At the DFT (PBEsol) level, KTaO₃ in Pm3̄m (-2.4% equibiaxial strain in (001)) shows a cell volume per atom of 12.2 A^3/atom. When unstrained KTaO3 (Pm-3m) is measured, the volume is 12.69 Å³/atom (298 K, diffraction).
At the PET-OMat-S (machine-learned potential) level, ZrScN2 in P4/mmm (1 + 1 superlattice) shows a cell volume per atom of 11.8 A^3/atom.
According to r²SCAN+D3(BJ), Ga₃As₂Sb in I4̄m2 has a cell volume per atom of 24.4 A^3/atom.
According to DFT (PBEsol), rocksalt LiF (under uniaxial strain of +0.5% in the [001] direction) has a strain energy per atom of 0.058 meV atom⁻¹.
According to DFT (PBE), Sc3AlN4 in I4/mmm (-1% biaxial strain in the (001) plane) (remark: doubtful) has a conduction-band effective mass of 0.20 m_0.
At the DFT (PBEsol) level, α-Zr in P6₃/mmc (at 1.5 GPa) shows an elastic modulus C13 of 77.29 GPa, an elastic modulus C33 of 179.5 GPa, an elastic modulus C44 of 21.67 GPa, a ν_H of 0.364, a longitudinal acoustic velocity (polycrystalline average) of 4.601 km/s and a polycrystalline shear wave velocity of 2.128 km/s. In the lab, Zr (P63/mmc) at ambient pressure shows a C13 of 65.3 GPa (single crystal, 298 K), a Poisson's ratio of 0.35 (298 K, grade 702, commercial purity), a longitudinal speed of sound of 4.65 km/s (polycrystal, 293 K) and a transverse speed of sound of 2.25 km/s (polycrystal, 293 K). In the lab, Zr (hcp, P63/mmc) at ambient pressure shows a C33 of 165 GPa (single crystal). In the lab, Zr (hexagonal, P63/mmc) at ambient pressure shows a C44 of 33.4 GPa (single crystal, 298 K).
According to r2SCAN meta-GGA, spinel CdAl2S4 in Fd-3m has a direction-averaged hole mass m_h (harmonic mean) of 0.679 m_0.
According to EAM (force field), face-centered cubic Pt has a modulus of rigidity (Hill average) of 62.15 GPa, a Young's modulus (Voigt–Reuss–Hill average) of 173.6 GPa, an elastic modulus C11 of 341.9 GPa, an elastic modulus C12 of 250.1 GPa, an elastic modulus C44 of 76.11 GPa and a ν_H of 0.397. Experimentally, Pt (Fm-3m) has a shear modulus of 61 GPa (fcc, commercial purity), a Young's modulus of 171 GPa (fcc, 293 K, static), a C11 of 347 GPa (fcc), a C12 of 250.7 GPa (single crystal, 300 K), a C44 of 76.5 GPa (single crystal, 300 K) and a Poisson's ratio of 0.397 (fcc, 298 K, annealed).